formula & symmetry & system & method & remark & result & measured \\
\hline
AlNi$_7$ & I4/mmm, #139 & -1.5% biaxial strain in the (100) plane & MS-B86bl & - & net magnetic moment μ 0.43 μB/atom & - \\
AlFeH$_6$ & R$\bar{3}$, #148 & - & hybrid DFT (HSE06) & - & mean atomic volume 7.3 Å³ per atom & - \\
BiF$_6$K$_3$ & R3, #146 & - & DFT (PBEsol) & doubtful & m$_h$* (harmonic average over directions) 5.640 m0 & - \\
AcCsOSe & R3m, #160 & - & DFT (PBEsol) & doubtful: the cell is unstable against strain in DFT & elastic constant C$_{11}$ 81.67 GPa; elastic constant C$_{12}$ 31.10 GPa; elastic constant C$_{13}$ 5.59 GPa; elastic constant C$_{33}$ 53.68 GPa; elastic constant C$_{44}$ -7.40 GPa & - \\
IrLiTe$_2$ & P$\bar{3}$m1, #164 & +6.75% shear strain between [11-20] and [1-100] & DFT (PBEsol) & - & strain energy 15.68 meV atom⁻¹; τ$_{shear}$ 3.403 GPa & - \\
Sb3AsS2Se4 & Cm & - & PET-OMat-S+D3(BJ) (machine-learned potential) & doubtful: the cell and its end members may not have kept one structure & enthalpy of mixing ΔH$_{mix}$ from the R$\bar{3}$m end members Sb$_2$SSe$_2$ and As$_2$SSe$_2$ 9.160 meV atom⁻¹ & - \\
Ca$_2$CuNi$_2$ & Immm, #71 & - & r²SCAN+rVV10 & - & density of states within about 0.2 eV of the Fermi energy 0.472 states/eV per atom & - \\
ilmenite-type magnesium metagermanate & R$\bar{3}$, #148 & -3% biaxial strain in the (10-10) plane & hybrid DFT (HSE06) & - & calculated minimum direct energy gap 6.302 eV; strain energy 20.77 meV atom⁻¹; average in-plane stress (σ$_{xx}$ + σ$_{yy}$)/2 (tensile > 0) -11.88 GPa & unstrained MgGeO3 (Pbca): optical gap 5.68 eV (polycrystal, 295 K, diffuse reflectance) \\
As$_2$NiSrV & I$\bar{4}$m2, #119 & - & PBEsol+DMFT & - & largest lasting magnetic moment of any d shell in the paramagnetic regime 0.957 μ_B; largest instantaneous d-electron local moment 2.106 μ_B; quasiparticle mass renormalization 1.888 & - \\
BaEu4Y & P4/mmm & - & DFT (PBEsol) & - & ρ 5.940 g/cm3; average nearest-neighbor distance 3.664 angstrom; cell parameter a 3.827 angstrom; unit cell dimension c 15.92 angstrom; mean distance between the yttrium site and the 12 closest atoms 3.667 angstrom & - \\
AuGaTe$_2$ & P1, #1 & +0.5% biaxial strain in the (001) plane & rVV10 & - & mean atomic volume 30.7 Å³ per atom & - \\
zinc-blende ZnSe & F-43m & +3% uniaxial strain along [111], other dimensions held & GAM & - & strain energy 5.636 meV atom⁻¹; σ (uniaxial, tension positive) 2.531 GPa & - \\
As$_4$BeGe$_2$Mg & I$\bar{4}$, #82 & - & DFT (r2SCAN) & - & electron band mass 0.21 m0 & - \\
Bi$_8$S$_9$Te$_3$ & Pm, #6 & - & vdW-DF2 & - & E$_f$ -0.39 eV atom⁻¹ & - \\
Cd$_2$STe & P3m1, #156 & - & AFQMC & - & E$_{coh}$ per atom 2.523 eV atom⁻¹ & - \\
BaKSb & P6$_3$/mmc, #194 & - & DFT (PBEsol) & doubtful: the gap is so narrow that the bands may be inverted & m$_h$* (harmonic average over directions) 0.155 m0 & - \\